Crystal, Space group, System, experimental value, Functional, Volume [Å^3/atom]
open-framework Si (Si24), Cmcm, +0.5% biaxial strain in the (010) plane, "unstrained Si (Fd-3m): volume 20.02 Å³/atom (298 K, diffraction)", SevenNet-0 (machine-learned potential), 22.1
BaHfAu2Ga2, Amm2, -, -, DFT-PBEsol, 22.2
tetragonal ordered Mg0.2Cd0.8Se, "I-4, no. 82", -, -, DFT-r2SCAN, 28.3
monoclinic SnGe4O9, "C2, no. 5", -, -, DFT-PBEsol, 12.7
cubic RaRbF6, "Pm-3, no. 200", +1% uniaxial deformation along [001], -, DFT-r2SCAN, 17.6
rhombohedral ordered InP0.125As0.75Sb0.125, "R3m, no. 160", -, -, DFT-r2SCAN, 29.0
tetragonal Ni4Pt, "I4/m, no. 87", -4.5% uniaxial deformation along [110], -, SevenNet-0 (machine-learned potential), 11.8
monoclinic Pb5MgSSe5, "P2/m, no. 10", -, -, DFT-HSE06, 27.5
BaPtZnIn, Cm, -, -, PET-OMat-S (machine-learned potential), 27.3
wurtzite beryllium monoxide, -, -1% uniaxial deformation along [1-100], unstrained BeO (P63mc): volume 6.90 Å³/atom (diffraction), DFT-PBEsol, 6.8
rhombohedral ordered ZnSn0.5Si0.5O3, "R3, no. 146", ε_biax = +1.2% in the (11-20) plane, -, r²SCAN+rVV10, 9.9
tetragonal magnesium boronitride (Mg3BN3), "P4/mmm, no. 123", ε_biax = -1% in the (001) plane, unstrained Mg3BN3 (P63/mmc): volume 12.46 Å³/atom (diffraction), PET-MAD-S 1.6 (machine-learned potential), 10.5